Calculated properties

formula; symmetry; system; method; result; experiment
CSi5; #44; -; LDA; volume per atom 15.8 Å^3/atom; -
Ge3Si11; #44; external pressure of 3 GPa; GGA-PBEsol; harmonic average of the effective mass of holes over crystal directions 0.197 m₀; -
8H-zinc sulphide; -; +0.8% equibiaxial strain in (0001); r²SCAN; volume per atom 19.8 Å^3/atom; unstrained ZnS (8-layer polytype, P63mc): volume = 19.71 Å³/atom (diffraction)
ordered Na0.5Li0.5MgPdH3; #164; -; r²SCAN; volume per atom 11.4 Å^3/atom; -
NaBiHf2O6; #99; -; GGA-PBEsol; E_form -2.73 eV/atom; -
Al4Hf3C6; R-3m; -; PET-OMat-S (machine-learned potential); volume per atom 12.0 Å^3/atom; -
γ-TiCu; P4/nmm; -; LDA; volume per atom 13.3 Å^3/atom; volume = 14.22 Å³/atom (diffraction)
YCl; -; sheet; LDA; near-Fermi-level density of states (DOS, window half-width ≈ 0.2 eV) 1.549 states/eV per atom; -
ScGe2InTe5; #156; -; rev-vdW-DF2; E_form -0.44 eV/atom; -
ZnO (zinc oxide); -; -1.5% uniaxial strain parallel to [11-20]; Tersoff (force field); lowest zone-center optical phonon frequency (negative if imaginary) 92.37 1/cm; -
ordered Ge0.5Si2.5N4; #82; +1.6% equibiaxial strain in (001); PBE+D3; computed lowest direct bandgap 3.607 eV; -
21R-silicon carbide; #160; +1.6% equibiaxial strain in (0001); GGA-PBE; (0001) out-of-plane strain -0.294 %; -